First-principles data

Q: What does MACE-MPA-0 (machine-learned potential) give for tetragonal KHF$_{2}$?
A: The average volume per atom is 14 Å³/atom.
Experiment gives it a volume of 13.68 Å³/atom (diffraction).

Task: estimate the PET-OMAD-S (machine-learned potential) result for titanium vanadium nitride (Ti$_{4}$V$_{3}$N$_{7}$) (C2/m, no. 12) (-1% uniaxial deformation along [100]).
Answer: average volume per atom 9 Å³/atom

Q: What does RPBE give for strontium ruthenium niobium oxide (Sr$_{2}$RuNbO$_{6}$) (C2/m, no. 12) (+0.8% biaxial strain parallel to (001))?
A: The magnetic moment per atom is 0.1 μB per atom.

Q: What does SevenNet-l3i5+D3(BJ) (machine-learned potential) give for barium calcium hafnium oxide (Ba$_{7}$CaHf$_{8}$O$_{24}$) (Pm$\bar{3}$m, no. 221)?
A: The average volume per atom is 14 Å³/atom.

Q: What does DFT-PBEsol give for TeO2 (P43212)?
A: The calculated direct gap E$_{g}$,dir is 2.800 eV.
Experiment gives it a smallest direct gap of 3.79 eV (alpha-TeO2 (paratellurite), powder, diffuse reflectance spectroscopy).

Q: What does PBE+D3(BJ) give for orthorhombic ZnSiN$_{2}$?
A: The calculated energy band gap is 3.2 eV.

Q: What does DFT-PBEsol give for rubidium potassium sulfide (RbKS$_{3}$) (Cmc2$_{1}$, no. 36)?
A: The effective mass of electrons is 0.60 m0.

Task: estimate the DFT-PBEsol result for rhombohedral Bi (R-3m) (remark: doubtful: it includes the strain energy of another functional's geometry).
Answer: structural energy difference relative to the C2/m form -19.62 meV atom⁻¹

Task: estimate the DFT-PBEsol result for Ga$_{2}$AlPAs$_{2}$ (P3m1, no. 156).
Answer: calculated energy band gap 0.9 eV

Q: What does GW (G₀W₀@PBE) give for cubic SrTiO3 (Pm-3m)?
A: The calculated energy band gap is 3.2 eV.
In experiments on it, the band gap is 3.2 eV (cubic perovskite).

Task: estimate the DFT (r2SCAN) result for In (Pm-3m).
Answer: average volume per atom 28 Å³/atom
When In (I4/mmm) is measured, the volume is 26.02 Å³/atom (diffraction).

Q: What does PET-MAD-S 1.6 (machine-learned potential) give for a sheet of W2MoS3Se3 (+1% biaxial strain in its plane)?
A: The E$_{strain}$ is 3.051 meV atom⁻¹ and the mean in-plane stress (σ$_{xx}$ + σ$_{yy}$)/2 (negative in compression) is 1.575 N/m.